Simulation summary

- V6C3O (R3): HSE06 calculated band gap 0.00 eV
- IrMoO5 (Amm2), at 2 GPa: MS-B86bl calculated band gap 0.00 eV
- NbFeBa₂O₆ (P4/mmm, No. 123), P4/mmm symmetry prior to optimization: r²SCAN calculated band gap 0.00 eV
- YLu2TaO7 (Cmcm): mBJ calculated band gap 4.41 eV
- Mg₂GeSn₃O₆ (Cm, No. 8): PBEsol+U calculated band gap 1.21 eV
- V₂Se (P4/nmm, No. 129), uniaxial strain ε = +0.8% along [001]: r²SCAN+D3(BJ) calculated band gap 0.00 eV
- InAl2NSb2 (Cm): HSE06 calculated band gap 0.00 eV
- Mn2Au4Pd3 (C2/m): HSE06 (remark: not the ground state) calculated band gap 0.00 eV
- Cu₃Ni₂ (Immm, No. 71), (100)-plane biaxial strain: +2%: HSE06 calculated band gap 0.00 eV
- SnGa₂Te (I4̄2d, No. 122), uniaxial strain ε = -1.5% along [100]: LDA calculated band gap 0.00 eV
- Bi₂NiRuTi₂ (I4̄2d, No. 122), same cell size and shape as Zr₂RuNiBi₂: r²SCAN calculated band gap 0.43 eV
- Pb2SeTe (Cm): HSE06 calculated band gap 0.98 eV [observed: PbSe0.5Te0.5 (alloy, Fm-3m): band gap 0.3 eV (300 K, optical gap)]
- AlGaMgS₃Se (P1, No. 1): HSE06 calculated band gap 3.80 eV
- AgLi₂AsSeS₃ (Cm, No. 8), (100)-plane biaxial strain: -2.4%: TASK calculated band gap 2.01 eV
- Sn₄Cu₂La₃ (C2/m, No. 12), (100)-plane biaxial strain: -1%: LDA calculated band gap 0.00 eV
- InAsS₂ (R3̄m, No. 166): HSE06 calculated band gap 0.00 eV